First-principles data

At the vdW-DF3-opt2 level, K$_2$CuIn$_3$Se$_6$ [C2/c] shows a ΔH$_f$ of -0.73 eV/atom.
According to MACE-MPA-0 (a learned potential that was trained on PBE), at its own relaxed structure and not DFT's, ErAu2 [I4/mmm] has a cell volume per atom of 20.9 Å^3/atom. Experiment gives it a volume of 19.94 Å³/atom (diffraction).